DFT results

Task: estimate the PBEsol result for Ir2MoTi3 in Cmmm, orthorhombic (under biaxial strain of -1% in the (001) plane).
Answer: density of states within about 0.2 eV of the Fermi energy 0.454 states/eV per atom, E(ε) − E(0) 3.043 meV atom⁻¹ and mean in-plane normal stress in the tension-positive convention -3.271 GPa

Q: What does optB86b-vdW give for TiPS in P4/nmm (on the lattice of ZrPS)?
A: The density of states within about 0.2 eV of the Fermi energy is 0.558 states/eV per atom.

Q: What does optB88-vdW give for Mo3V4Zr in P4/mmm, tetragonal?
A: The density of states within about 0.2 eV of the Fermi energy is 1.239 states/eV per atom.

Task: estimate the r2SCAN+rVV10 result for CoLuPO in P4/nmm, tetragonal (under biaxial strain of +1.5% in the (001) plane).
Answer: density of states within about 0.2 eV of the Fermi energy 0.211 states/eV per atom, spin polarisation near the Fermi level 30.85 %, maximum site-projected spin moment 0.580 μ_B, E(ε) − E(0) 4.978 meV atom⁻¹ and mean in-plane normal stress in the tension-positive convention 3.862 GPa

Task: estimate the r2SCAN result for NiLaSiN in P4/nmm, tetragonal.
Answer: density of states within about 0.2 eV of the Fermi energy 0.464 states/eV per atom

Task: estimate the r2SCAN+rVV10 result for MnCo2Al in Fm-3m (+2.4% biaxial strain in the (111) plane).
Answer: density of states within about 0.2 eV of the Fermi energy 0.654 states/eV per atom, average electron speed at the Fermi level 1.900 10⁵ m/s, spin polarisation near the Fermi level 13.08 %, maximum site-projected spin moment 2.980 μ_B, E(ε) − E(0) 18.61 meV atom⁻¹ and mean in-plane normal stress in the tension-positive convention 10.26 GPa

Q: What does r2SCAN give for Ba2N2Br in C2/c?
A: The density of states within about 0.2 eV of the Fermi energy is 0.454 states/eV per atom.

Q: What does r2SCAN give for Sc2SbSe in P4/mmm, tetragonal (fixed Sc2AsSe cell)?
A: The density of states within about 0.2 eV of the Fermi energy is 0.385 states/eV per atom and the average electron speed at the Fermi level is 6.313 10⁵ m/s.

Task: estimate the HSE06 result for Ru3Mo in P63/mmc, hexagonal.
Answer: density of states within about 0.2 eV of the Fermi energy 0.847 states/eV per atom

Q: What does PBEsol give for Ru2N in R-3m, rhombohedral (pressurized to 8 GPa)?
A: The density of states within about 0.2 eV of the Fermi energy is 0.985 states/eV per atom and the average electron speed at the Fermi level is 4.668 10⁵ m/s.

Q: What does rVV10 give for AgPd2Sb in Fm-3m, cubic?
A: The density of states within about 0.2 eV of the Fermi energy is 0.381 states/eV per atom and the average electron speed at the Fermi level is 7.588 10⁵ m/s.

Q: What does r2SCAN+rVV10 give for Y3MgO in Pm-3m, cubic?
A: The density of states within about 0.2 eV of the Fermi energy is 0.469 states/eV per atom.

Task: estimate the HSE06 result for Y3Si2 in P4/mbm, tetragonal.
Answer: density of states within about 0.2 eV of the Fermi energy 0.705 states/eV per atom

Q: What does r2SCAN give for Au5Pt3 in R-3m, rhombohedral (remark: doubtful)?
A: The density of states within about 0.2 eV of the Fermi energy is 0.421 states/eV per atom.

Task: estimate the r2SCAN result for WPt2Ni in I-4m2 (on the lattice of TaPt2Ni).
Answer: density of states within about 0.2 eV of the Fermi energy 0.644 states/eV per atom, average electron speed at the Fermi level 4.011 10⁵ m/s, maximum site-projected spin moment 0.000 μ_B, directionally averaged bare plasma frequency 4.701 eV, in-plane Drude plasma frequency 5.333 eV and c-axis unscreened plasma energy 3.068 eV

Task: estimate the HSE06 result for La2PdZnAs2O2 in P-4m2 (+0.8% biaxial strain in the (110) plane).
Answer: density of states within about 0.2 eV of the Fermi energy 0.339 states/eV per atom, E(ε) − E(0) 0.948 meV atom⁻¹ and mean in-plane normal stress in the tension-positive convention 1.025 GPa

Task: estimate the HSE06 result for In3Mg in I4/mmm, tetragonal.
Answer: density of states within about 0.2 eV of the Fermi energy 0.367 states/eV per atom and average electron speed at the Fermi level 13.16 10⁵ m/s

Task: estimate the PBEsol result for SrAlF6 in Fm-3m (+2.4% biaxial strain in the (001) plane).
Answer: density of states within about 0.2 eV of the Fermi energy 1.700 states/eV per atom, E(ε) − E(0) 8.116 meV atom⁻¹ and mean in-plane normal stress in the tension-positive convention 2.638 GPa

Q: What does r2SCAN+SOC give for L10 PtCo (uniaxially strained by +1.2% along [110])?
A: The density of states within about 0.2 eV of the Fermi energy is 0.800 states/eV per atom, the maximum site-projected spin moment is 2.146 μ_B and the maximum absolute local orbital moment is 0.070 μ_B.
In experiments on PtCo (P4/mmm), the ordered moment is 1.7 μB (for Co, on a powder).

Q: What does rVV10 give for WZrSSe3 in P3m1, trigonal?
A: The density of states within about 0.2 eV of the Fermi energy is 0.348 states/eV per atom, the polycrystalline shear modulus in the Voigt-Reuss-Hill approximation is 20.39 GPa, the aggregate Young's modulus Y (VRH) is 53.25 GPa, the elastic tensor component C11 is 132.3 GPa, the elastic tensor component C12 is 53.86 GPa and the elastic tensor component C13 is 12.10 GPa.

Q: What does r2SCAN give for TiAlO3 in R-3 (-0.5% biaxial strain in the (0001) plane)?
A: The density of states within about 0.2 eV of the Fermi energy is 0.383 states/eV per atom, the spin polarisation near the Fermi level is 100 %, the maximum site-projected spin moment is 0.727 μ_B, the E(ε) − E(0) is 0.661 meV atom⁻¹ and the mean in-plane normal stress in the tension-positive convention is -2.307 GPa.

Q: What does LDA (VWN) give for Mo6PtAg in Pm-3?
A: The density of states within about 0.2 eV of the Fermi energy is 0.877 states/eV per atom.

Q: What does WC give for B19 IrW in Pmma, orthorhombic (under biaxial strain of -1.5% in the (100) plane)?
A: The density of states within about 0.2 eV of the Fermi energy is 0.592 states/eV per atom and the average electron speed at the Fermi level is 6.074 10⁵ m/s.

Q: What does r2SCAN give for CuIrSc2 in Fm-3m, cubic?
A: The density of states within about 0.2 eV of the Fermi energy is 0.554 states/eV per atom, the average electron speed at the Fermi level is 5.175 10⁵ m/s, the directionally averaged bare plasma frequency is 4.907 eV and the mean ρ0 × λ over crystal directions is 11.22 10⁻¹⁶ Ω m².